{"formula": "Ni", "expt.": "volume 10.94 Å³/atom (diffraction)", "xc": "SCAN", "volume [Å³/atom]": 10.5}